Simulation summary

Within DFT (LDA), Br$_{4}$CdV (No. 12) is found to have an average volume per atom of 25.6 Å3/atom.
Au$_{7}$Pd (No. 225) was studied in DFT (LDA), where its DOS near E$_{F}$ (about ±0.2 eV) equals 0.313 states/eV per atom.
Within DFT-PBEsol, MoO$_{8}$SnY$_{2}$ (No. 82) is found to have an average volume per atom of 12.3 Å3/atom.
Within DFT-r2SCAN, gadolinium tantalate (No. 13) (sheared by +3% between the [010] and [100] axes) is found to have a lowest optical-branch frequency at the BZ center (negative for an imaginary mode) of 105.9 cm⁻¹.
CN$_{2}$NbV$_{2}$ (No. 38) was studied in DFT-r2SCAN, where its formation enthalpy equals -0.92 eV/atom.
Within vdW-DF2, LuNi (No. 221) is found to have a DOS near E$_{F}$ (about ±0.2 eV) of 0.681 states/eV per atom, an average electron speed at the Fermi level of 6.284 10⁵ m/s, an isotropically averaged Drude plasma energy of 6.121 eV and a directionally averaged resistivity–mean free path product of 8.341 10⁻¹⁶ Ω m².
Hg$_{3}$S$_{2}$Se (No. 15) was studied in PET-OMat-S (machine-learned potential), where its Voigt–Reuss–Hill shear modulus equals 4.42 GPa, its Hill-averaged Young's modulus equals 11.31 GPa, its isotropic Poisson ratio (VRH) equals 0.279, its longitudinal wave velocity of the polycrystalline aggregate equals 1.455 km/s, its v$_{t}$ (polycrystal) equals 0.806 km/s and its Debye temperature Θ$_{D}$ from the average sound velocity equals 85.77 K.
CaMgGe2Al (I-4m2) was studied in DFT-r2SCAN, where its crystal density equals 3.733 g/cm3, its nearest-neighbor distance averaged over all atoms equals 2.777 Å, its unit-cell edge length a equals 4.239 Å, its c-axis length equals 11.72 Å and its mean Ge-site bond distance (CN = 5) equals 2.657 Å.
As measured, unstrained NbC (Fm-3m) has a zone-centre TO phonon of 17 THz (zone-centre optical mode, TO and LO not distinguished). Within DFT-r2SCAN, rock salt niobium(IV) carbide (No. 225) ([111] axis strained uniaxially by +2.25%) (remark: without LO-TO splitting) is found to have a highest optical phonon frequency at Γ of 500 cm⁻¹.
In the lab, BAs (zinc blende, F-43m) at ambient pressure shows a smallest direct gap of 4.12 eV (300 K, spectroscopic ellipsometry). cubic boron arsenide (No. 216) (at 6 GPa) was studied in DFT-HSE06, where its calculated E$_{g}$ (direct) equals 4.180 eV.
Within PET-OMat-S (machine-learned potential), NiRuSn$_{4}$ (No. 166) is found to have a formation enthalpy of -0.13 eV/atom.
Be$_{2}$STe$_{3}$Zn$_{2}$ (No. 25) was studied in DFT-r2SCAN, where its lowest optical-branch frequency at the BZ center (negative for an imaginary mode) equals 51.38 cm⁻¹.
Within DFT-PBEsol, As$_{2}$Bi$_{3}$Ga$_{2}$In$_{3}$ (No. 160) (remark: without LO-TO splitting) is found to have a highest optical phonon frequency at Γ of 228 cm⁻¹.
AlGaNP (No. 160) (at 2 GPa) was studied in DFT-PBEsol, where its lowest optical-branch frequency at the BZ center (negative for an imaginary mode) equals 114.0 cm⁻¹.
CuGa2AsS2 (No. 119) (+1% axial strain in the [100] direction) was studied in HISS, where its calculated E$_{g}$ (direct) equals 1.637 eV, its elastic strain energy equals 0.778 meV atom⁻¹ and its σ$_{uniaxial}$ (tensile > 0) equals 1.240 GPa.
Within DFT-HSE06, Cu2HgGeTe2SSe (Cm) (+2.4% uniaxial strain along [001], other dimensions held) is found to have an elastic strain energy of 3.882 meV atom⁻¹ and a σ$_{uniaxial}$ (tensile > 0) of 2.022 GPa.
ordered Mo$_{0.5}$W$_{0.5}$Co$_{3}$ (No. 65) was studied in PET-OMat-S (machine-learned potential), where its formation enthalpy equals 0.00 eV/atom.
Within DFT-HSE06, Ga$_{2}$InN$_{2}$Sb (No. 8) (remark: doubtful: it relaxed to a cell whose proportions differ from the given one's by over 8%) is found to have an average volume per atom of 17.2 Å3/atom.
Within PET-OMAD-S (machine-learned potential), In$_{3}$S$_{2}$ (No. 12) is found to have an ω$_{max}$(Γ) of the simulation cell of 220.7 cm⁻¹.
InMg$_{2}$Nb (No. 123) was studied in PET-OMat-S (machine-learned potential), where its formation enthalpy equals 0.03 eV/atom.
AlCaCuY (No. 216) (using the CaYCuGa cell parameters) was studied in DFT-r2SCAN, where its calculated bandgap energy equals 0.00 eV.
Cs6OTeS (P3m1) was studied in DFT-r2SCAN, where its average high-frequency dielectric constant equals 3.940, its directionally averaged long-wavelength refractive index equals 1.985 and its optical anisotropy Δn (n$_{e}$ − n$_{o}$) equals 0.008.
In experiments on GaSe (phase not stated), the density is 5.03 g/cm³ (298 K). gamma′-GaSe (R-3m) was studied in HSE06+D3, where its unit-cell edge length a equals 3.772 Å, its c-axis length equals 24.51 Å, its crystal density equals 4.906 g/cm3 and its nearest-neighbor distance averaged over all atoms equals 2.452 Å.
Measurements on HgTe (F-43m) find a volume of 34.01 Å³/atom (diffraction). Within PBEsol+D3(BJ), mercuric telluride (No. 136) is found to have an average volume per atom of 35.2 Å3/atom.
La2Sc3P4As (Imm2) (+0.8% biaxial strain in the (010) plane) was studied in DFT-PBEsol, where its lowest optical-branch frequency at the BZ center (negative for an imaginary mode) equals 58.26 cm⁻¹.
Ag$_{3}$Pd$_{5}$ (No. 65) ([010] axis strained uniaxially by +1.6%) was studied in LDA (VWN), where its DOS near E$_{F}$ (about ±0.2 eV) equals 0.845 states/eV per atom.
AuRu$_{2}$Sc$_{3}$ (No. 123) was studied in DFT-PBEsol, where its average volume per atom equals 16.8 Å3/atom.
Within BEEF-vdW, Mo$_{3}$PtTi$_{4}$ (No. 47) is found to have a DOS near E$_{F}$ (about ±0.2 eV) of 1.082 states/eV per atom.
Within DFT-PBEsol, CoInSc$_{2}$ (No. 123) is found to have a formation enthalpy of -0.44 eV/atom.
NbPd$_{2}$V (No. 123) was studied in DFT-r2SCAN, where its lowest optical-branch frequency at the BZ center (negative for an imaginary mode) equals 111.8 cm⁻¹.
Within SevenNet-0 (machine-learned potential), InMo$_{2}$O$_{8}$Tl (No. 164) is found to have an average volume per atom of 19.7 Å3/atom.
GeV$_{6}$W (No. 200) was studied in DFT-PBEsol (remark: without LO-TO splitting), where its highest optical phonon frequency at Γ equals 290 cm⁻¹.